r2SCAN+rVV10 run on monoclinic CaCH [C2/m] finished: enthalpy of formation = -0.40 eV atom⁻¹
HSE06 hybrid DFT run on tetragonal LiGeBO4 [I-4] finished: volume = 10.0 A^3/atom [experimental value: volume = 9.99 Å³/atom (diffraction)]
r2SCAN meta-GGA run on tetragonal Cu2SrO2 [I41/amd] finished: electron effective mass = 0.46 m_0
r2SCAN, of the electrons alone, at long wavelengths run on cubic ScTl2NaF6 [Fm-3m] finished: birefringence = 0.000, index of refraction = 1.710
r2SCAN, of the electrons alone, at long wavelengths run on orthorhombic TaTiInN4 [Ima2] finished: index of refraction = 3.108, birefringence = 0.182
r2SCAN, from the Fermi surface run on orthorhombic AlBa4Si3 [Amm2] finished: mean intraband plasma frequency = 1.60 eV
PBEsol, harmonic run on orthorhombic PtRhRe [Pnma], element: Pt finished: lowest non-acoustic phonon frequency at Γ using the PBEsol functional (negative values denote imaginary modes) = 85 cm⁻¹, PBEsol maximum zone-center phonon frequency without the nonanalytic term = 239 cm⁻¹, minimum phonon wavenumber over wave vectors that double the unit cell (DFT-PBEsol, negative when imaginary) = 15 cm⁻¹, GGA-PBEsol frequency of the leading phonon instability (negative, 0 if absent) = 0 cm⁻¹, PBEsol highest phonon frequency ω_max = 239 cm⁻¹, average phonon wavenumber in GGA-PBEsol = 158 cm⁻¹
r2SCAN, of the electrons alone, at long wavelengths run on GaBr2O4(ClO2) [P21/m] finished: index of refraction = 1.676, birefringence = 0.347